Computed values

Task: estimate the HSE06 hybrid DFT result for the Pt4Ni5(100) surface (space group I4/mmm, tetragonal) (thickness t = 3.9 Å) (remark: doubtful: the cells may be in different spin or electronic states, so their differences needn't come from the stated change).
Answer: DOS near EF (about ±0.2 eV) 0.300 states/eV per atom, degree of spin polarisation around EF -13.83 % and highest spin magnetic moment among all atomic sites 1.297 μB

Task: estimate the r2SCAN meta-GGA result for LuScTa2O8 (space group P2, monoclinic).
Answer: average distance d_avg from Ta to the 6 nearest atoms 2.009 Å

Measurements on AgNiO2 (2H hexagonal, charge-ordered sqrt3 x sqrt3 cell, P6322) find an ordered moment of 1.522 μB (for Ni, 4 K, neutron powder diffraction).
Q: What does DFT (PBEsol) give for 2H-silver nickelate (space group P63/mmc, hexagonal)?
A: The DOS near EF (about ±0.4 eV) is 0.532 states/eV per atom, the degree of spin polarisation around EF is 53.15 % and the highest spin magnetic moment among all atomic sites is 0.609 μB.

Q: What does optB88-vdW give for W substituting for Ti (site 2 of 2) in Ti3SnC (space group C2/m) (1 in 18) (remark: doubtful: it includes the strain energy of another functional's geometry)?
A: The ΔE_sub is 1.7 eV.

Task: estimate the DFT-LDA result for SnGeSi4 (space group Pm).
Answer: theoretical E_LUMO − E_HOMO 0.000 eV

Task: estimate the HSE03 result for the Ca3SnSe4(110) surface (space group P4/mmm, tetragonal) (thickness t = 5.9 Å).
Answer: theoretical Eg^dir 2.148 eV

Task: estimate the HSE06 hybrid DFT result for the K2PdS2(010) surface (space group Cmc21, orthorhombic) (thickness t = 22.9 Å).
Answer: ionization energy 3.8 eV

Task: estimate the DFT (PBEsol) result for the (101) surface of Mg5La4Y (space group P4/mmm) (11.4 Å film).
Answer: surface formation energy 1.0 J/m2